Calculated properties

According to r2SCAN meta-GGA, InSn4Bi (C2/m) has an average Bader charge of In of 0.16 e, an average Bader charge of Sn of 0.00 e and an average Bader charge of Bi of -0.15 e. At the r2SCAN meta-GGA level, PtAu2Zn8 (#12) shows a ⟨V_Bader⟩(Pt) of 21.6 Å^3, a ⟨V_Bader⟩(Au) of 22.8 Å^3 and a ⟨V_Bader⟩(Zn) of 13.3 Å^3. At the r2SCAN+rVV10 level, La4Bi3 (#220) (remark: metallic, and in good metals electrons carry most of the heat) shows a K/G of 1.84, a compressional wave velocity of 3.36 km s⁻¹, a transverse sound velocity of 1.88 km s⁻¹, an average sound velocity of 2.10 km s⁻¹, a TD of 192 K and a minimal lattice thermal conductivity (k_min) of 0.38 W/m-K. According to r2SCAN+rVV10, Sr4Ag3Bi8 (P-4m2) has a reflectance at 450 nm of 22 %, a reflectance at 550 nm of 51 %, a reflectance at 633 nm of 70 % and a reflectance at 650 nm of 71 %. At the r2SCAN+rVV10 level, LaGeI (#164) shows a modulus of elasticity in shear of 11.3 GPa, a Young's modulus of 29.8 GPa, a Poisson's ratio ν of 0.32, a density of 5.78 g/cm³, an incompressibility K of 26.2 GPa and a universal elastic anisotropy (AU) of 1.6. At the r2SCAN+rVV10 level, Ca2P (#139) shows a real part ε1 of the complex permittivity for 633 nm light of 7.3 and an optical dielectric constant (imaginary part, 633 nm) of 4.7. According to r2SCAN meta-GGA, SrY7 (#225) has a Drude plasma energy ħΩ_p of 1.58 eV, a root-mean-square Fermi velocity of 2.05 ×10⁵ m/s and a bulk resistivity × electron mean free path of 46.2 ×10⁻¹⁶ Ω m². According to r2SCAN meta-GGA, BaScHO2 (#154) has a number of 5p electrons per barium atom in filled states of 5.9, a VBM-referenced center of mass of the occupied Ba 5p partial DOS of -10.92 eV, a number of 3d electrons per scandium atom in filled states of 1.4, a VBM-referenced center of mass of the occupied Sc 3d partial DOS of -2.07 eV, a number of 2p electrons per oxygen atom in filled states of 5.1 and a VBM-referenced center of mass of the occupied O 2p partial DOS of -1.72 eV. At the r2SCAN meta-GGA level, AuScSnS3 (#62) shows a number of 5d electrons per gold atom in filled states of 9.5, a VBM-referenced center of mass of the occupied Au 5d partial DOS of -4.33 eV, a number of 3d electrons per scandium atom in filled states of 1.6, a number of 5s electrons per tin atom in filled states of 1.8, a VBM-referenced center of mass of the occupied Sn 5s partial DOS of -6.11 eV and a number of 5p electrons per tin atom in filled states of 1.8. According to r2SCAN+rVV10, K6HgBr8 (#148) has an E above hull of 40 meV atom⁻¹, a cohesive energy of 2.87 eV atom⁻¹, a density of 3.57 g/cm³ and an E_form (SOC) of -1.659 eV atom⁻¹. According to r2SCAN+U, NiGa2TeO6 (#15) has a K/G of 2.37, a compressional wave velocity of 5.56 km s⁻¹, a transverse sound velocity of 2.89 km s⁻¹, an average sound velocity of 3.23 km s⁻¹, a TD of 422 K and a minimal lattice thermal conductivity (k_min) of 1.2 W/m-K. At the r2SCAN meta-GGA level, EuRh6Si4 (#187) shows a magnetization of 0.49 T and a P(EF) of 51 %. According to r2SCAN meta-GGA, TiTa2Sn (P4/mmm) has a principal component of the electric field gradient at the titanium site of -7.99 ×10²¹ V/m², an electric field gradient asymmetry η at the titanium nucleus of 0.00, an unsigned quadrupole coupling constant (QCC) of Ti of 47.7 MHz, a max. NQR freq. (Ti) of 10.2 MHz, a principal component of the electric field gradient at the tantalum site of -20.5 ×10²¹ V/m² and an electric field gradient asymmetry η at the tantalum nucleus of 0.37. At the r2SCAN+rVV10 level, Se (#15) shows an atomic volume of 28.9 Å³/atom. Measurements on Se (P21/c) find a volume of 30.28 Å³/atom (diffraction). According to r2SCAN meta-GGA, HoMgSn (#139) has a free-carrier plasma energy without interband screening of 3.21 eV, an unscreened plasma energy (minimum over polarisation directions) of 2.18 eV, an energy of the lowest plasmon mode of 13.73 eV, an αs (opaque sample) of 50 %, a light transmittance τv of a 10 nm layer of 27 % and a hyperbolic spectral bandwidth Δ(ħω) of 0.00 eV. At the r2SCAN+rVV10 level, PtH14C10O4 (#2) shows a computed smallest direct gap including spin–orbit coupling (SOC) of 2.56 eV.